Computed values

We ran hybrid DFT (HSE06) on Pb2Cd2S3Te (#38) and found that its calculated band-gap energy is 1.55 eV.

When 6R-tantalum(IV) selenide (uniaxial strain ε = +0.5% along [11-20]) is calculated with HSE06+D3(BJ), the calculated band-gap energy is 0.00 eV. In experiments on unstrained TaSe2 (2H, P63/mmc), the band gap is 0 eV (a metal, no gap).

When TiRh (#123) is calculated with AM05, the D(E) averaged from about 0.2 eV below to about 0.2 eV above E_F is 1.248 states/eV per atom and the average band velocity magnitude at E_F is 3.558 10⁵ m/s.

When IrPb2 (C2/m) is calculated with DFT (r2SCAN), the average distance from the Pb site to its first coordination shell is 3.057 angstrom.

We ran DFT-PBEsol on TiIrSi (#62) (pressurized to 5 GPa) and found that its reflectance R at λ = 589 nm is 51.41 %, its optical constant n at 589 nm is 3.688, its k at 589 nm is 2.896, its optical constant n at 193 nm is 1.939 and its k at 193 nm is 2.235.

When Sr5N2Se2 (C2/m) (at 6 GPa) is calculated with DFT (r2SCAN), the atomic volume is 23.8 A^3/atom.

When CaSn2Te3 (#164) is calculated with mTASK, the absorption edge at α = 10 μm⁻¹ is 1.990 eV, the reflectance R at λ = 589 nm is 41.84 %, the optical constant n at 589 nm is 4.594, the k at 589 nm is 0.550, the optical constant n at 193 nm is 1.077 and the k at 193 nm is 1.686.

We ran DFT-PBEsol on Co3CuNi4 (#10) and found that its D(E) averaged from about 0.2 eV below to about 0.2 eV above E_F is 1.084 states/eV per atom, its spin polarization near the Fermi level is -72.38 % and its maximum local spin moment is 1.696 μB.

When Fe3Co4Pd (#6) (-1.5% (001) biaxial strain) is calculated with PET-OMat-S (machine-learned potential), the E(ε) − E(0) is 1.933 meV atom⁻¹ and the ⟨σ_∥⟩ (tension positive) is -1.712 GPa.

We ran DFT-PBEsol on Mo10CuRhAl4 (#121) and found that its D(E) averaged from about 0.4 eV below to about 0.4 eV above E_F is 0.616 states/eV per atom.

When C7H3IN4 (#4) (pressurized to 4.5 GPa) is calculated with r2SCAN+D3(BJ), the atomic volume is 10.8 A^3/atom. In experiments on C7H3IN4 (P21) at ambient pressure, the volume is 13.22 Å³/atom (100 K, diffraction).

When Ti3ZrNb2GeSi2 (#38) is calculated with DFT (r2SCAN), the D(E) averaged from about 0.2 eV below to about 0.2 eV above E_F is 0.366 states/eV per atom.

When Ba3As2Sb (#189) is calculated with hybrid DFT (HSE06), the calculated minimum direct energy gap is 1.039 eV.

When carbon bisulfide (CS2) (#64) (+1.5% (010) biaxial strain) is calculated with r2SCAN+D3(BJ), the atomic volume is 26.2 A^3/atom.

When Mo4CrW5Co2 (#12) is calculated with DFT (LDA) (remark: doubtful: it includes the strain energy of another functional's geometry), the ΔH_f is 0.27 eV/atom.

When Co3Ga (Fm-3m) is calculated with PBEsol+SOC, the D(E) averaged from about 0.2 eV below to about 0.2 eV above E_F is 1.263 states/eV per atom, the maximum local spin moment is 1.684 μB and the maximum on-site orbital magnetic moment (absolute value) is 0.099 μB.

When Ba2MnB2O6 (#12) (AFM, alternating (110) planes) is calculated with vdW-DF-cx, the maximum local spin moment is 4.540 μB.

We ran DFT (LDA) on CeGa (#63) and found that its D(E) averaged from about 0.2 eV below to about 0.2 eV above E_F is 3.731 states/eV per atom, its average band velocity magnitude at E_F is 0.771 10⁵ m/s, its spin polarization near the Fermi level is 56.76 % and its maximum local spin moment is 0.543 μB.

When VHf2SeS5 (Cm) (at 2 GPa) is calculated with TM, the magnetization M is 0.12 μ_B/atom.

When AgCu7 (P-6m2) (at 12 GPa) is calculated with DFT (r2SCAN), the atomic volume is 12.5 A^3/atom.

When CClN (#107) is calculated with HSE06+D3, the volumetric mass density is 1.378 g/cc, the mean NN distance is 1.306 angstrom, the a is 5.118 angstrom, the cell parameter along the c axis is 5.654 angstrom and the average distance from the Cl site to its first coordination shell is 1.605 angstrom.

We ran PBE0 on α-PbO2-type magnesium dihydride (uniaxial strain ε = +0.8% along [010]) and found that its calculated minimum direct energy gap is 5.688 eV.

When Cu2Al9 (#14) is calculated with DFT (LDA), the calculated band-gap energy is 0.00 eV.

We ran TPSS on TaBi2 (Pnma) and found that its D(E) averaged from about 0.4 eV below to about 0.4 eV above E_F is 0.725 states/eV per atom.